{"compound": "B6Ce", "space_group": "#221", "method": "DFT (PBE)", "highest spin magnetic moment among all atomic sites [Bohr magnetons]": 0.548, "experiment": "ordered moment 0.7 μB (CaB6 type, for Ce, 1.3 K)"}
{"compound": "CdCuAl4O8", "space_group": "F-43m", "method": "DFT-LDA", "highest spin magnetic moment among all atomic sites [Bohr magnetons]": 0.591}
{"compound": "CoFeP", "space_group": "#189", "method": "revPBE", "highest spin magnetic moment among all atomic sites [Bohr magnetons]": 1.778}
{"compound": "BiSbS3", "system": "Pb substituting for Bi in a sheet, 1 in 4", "method": "LAK", "highest spin magnetic moment among all atomic sites [Bohr magnetons]": 0.138}
{"compound": "MoS3TeV", "space_group": "#6", "method": "DFT (r2SCAN)", "highest spin magnetic moment among all atomic sites [Bohr magnetons]": 0.727}
{"compound": "GdLiSe2", "space_group": "#166", "method": "DFT (PBEsol)", "highest spin magnetic moment among all atomic sites [Bohr magnetons]": 6.901}
{"compound": "C5Si4Sn", "space_group": "#8", "system": "neutral carbon vacancy defect (Vac_C) (site 4 of 5), 30 atoms per supercell", "method": "DFT (r2SCAN)", "highest spin magnetic moment among all atomic sites [Bohr magnetons]": 0.205}
{"compound": "GaS", "system": "neutral gallium-on-sulfur antisite (Ga_S) in a sheet, 36 atoms per supercell", "method": "DFT-LDA", "highest spin magnetic moment among all atomic sites [Bohr magnetons]": 0.266}
{"compound": "ilmenite-type MnNiO3", "method": "DFT (r2SCAN)", "highest spin magnetic moment among all atomic sites [Bohr magnetons]": 2.424, "experiment": "ordered moment 2.2 μB (for Mn, neutron diffraction)"}
{"compound": "CeNa2Se4Y", "space_group": "#12", "method": "HSEsol", "highest spin magnetic moment among all atomic sites [Bohr magnetons]": 0.988}
{"compound": "CsNiCl3", "space_group": "P63/mmc", "method": "DFT (PBEsol)", "highest spin magnetic moment among all atomic sites [Bohr magnetons]": 1.439, "experiment": "ordered moment 0.9 μB (for Ni, neutron diffraction)"}
{"compound": "ClMg8O11Zn4", "space_group": "#156", "method": "DFT (PBE)", "remark": "doubtful", "highest spin magnetic moment among all atomic sites [Bohr magnetons]": 0.011}
{"compound": "Br2Ni", "space_group": "#166", "system": "sheet, layer number N = 1", "method": "HSE03", "highest spin magnetic moment among all atomic sites [Bohr magnetons]": 1.581}
{"compound": "α-Cl3Mo", "method": "HSE06@PBE", "highest spin magnetic moment among all atomic sites [Bohr magnetons]": 0.779}
{"compound": "Ge3N4", "space_group": "#220", "system": "neutral nitrogen vacancy defect (Vac_N), 28 atoms per supercell", "method": "DFT (PBEsol)", "highest spin magnetic moment among all atomic sites [Bohr magnetons]": 0.106}
{"compound": "FeO4V", "space_group": "#63", "method": "DFT (PBE)", "remark": "not the ground state", "highest spin magnetic moment among all atomic sites [Bohr magnetons]": 3.980, "experiment": "FeO4V (P-1): ordered moment 4.51 μB (for Fe, the largest of three sites, along the ellipse's major axis, at 2 K, by neutron diffraction)"}
{"compound": "cubic elpasolite CrF6KRb2", "system": "(110) facet, 12.7 Å thick", "method": "PW91", "highest spin magnetic moment among all atomic sites [Bohr magnetons]": 2.770}
{"compound": "rutile O2Ti", "space_group": "#136", "system": "vanadium substituting for titanium, 1 out of 8", "method": "DFT (PBEsol)", "highest spin magnetic moment among all atomic sites [Bohr magnetons]": 0.831}
{"compound": "Zr3Si3N8", "space_group": "R3", "system": "neutral N interstitial, 28-atom cell", "method": "DFT (r2SCAN)", "highest spin magnetic moment among all atomic sites [Bohr magnetons]": 0.098}
{"compound": "La2LiO6Ru", "space_group": "#14", "system": "(010) facet, 8.7 Å thick", "method": "DFT (PBE)", "remark": "not the ground state", "highest spin magnetic moment among all atomic sites [Bohr magnetons]": 1.472}
{"compound": "Ni2O3", "space_group": "#167", "system": "(0001) facet, 6.6 Å thick", "method": "hybrid DFT (HSE06)", "highest spin magnetic moment among all atomic sites [Bohr magnetons]": 1.412}
{"compound": "B2 CoFe", "space_group": "Pm-3m", "method": "DFT (PBE)", "highest spin magnetic moment among all atomic sites [Bohr magnetons]": 2.837, "experiment": "ordered moment 3 μB (CuZn type, for Fe, ordered state)"}
{"compound": "BaO2Sr", "space_group": "#123", "system": "cesium substituting for barium (Cs_Ba), 1 out of 8", "method": "DFT (PBE)", "highest spin magnetic moment among all atomic sites [Bohr magnetons]": 0.131}
{"compound": "MnTe2Zn", "space_group": "#160", "method": "DFT (PBEsol)", "remark": "not the ground state", "highest spin magnetic moment among all atomic sites [Bohr magnetons]": 4.233}
{"compound": "Cl8Li6Mn", "space_group": "#225", "method": "r2SCAN+rVV10", "highest spin magnetic moment among all atomic sites [Bohr magnetons]": 4.420}
{"compound": "Br4CoNi", "space_group": "#12", "system": "sheet, N = 2 layers", "method": "DFT (PBE)", "highest spin magnetic moment among all atomic sites [Bohr magnetons]": 2.455}
{"compound": "S4VZr", "space_group": "#7", "method": "DFT (PBEsol)", "highest spin magnetic moment among all atomic sites [Bohr magnetons]": 1.098}
{"compound": "SiGeN2O", "space_group": "P21", "system": "F substituting for O, 16.7% F", "method": "DFT (PBEsol)", "remark": "doubtful", "highest spin magnetic moment among all atomic sites [Bohr magnetons]": 0.333}
{"compound": "FeLiO2", "space_group": "#166", "method": "DFT (r2SCAN)", "highest spin magnetic moment among all atomic sites [Bohr magnetons]": 3.847, "experiment": "FeLiO2 (tetragonal, I41/amd): ordered moment 4.5 μB (for Fe, 77 K)"}
{"compound": "GeCr2SiSe6", "system": "sheet", "method": "DFT-LDA", "highest spin magnetic moment among all atomic sites [Bohr magnetons]": 3.379}
{"compound": "Li2CrO3", "space_group": "C2/c", "method": "DFT (PBE)", "highest spin magnetic moment among all atomic sites [Bohr magnetons]": 1.896}
{"compound": "Ga2InN6Sc3", "space_group": "#8", "system": "lead substituting for indium (Pb_In), 1 out of 4", "method": "DFT (r2SCAN)", "highest spin magnetic moment among all atomic sites [Bohr magnetons]": 0.146}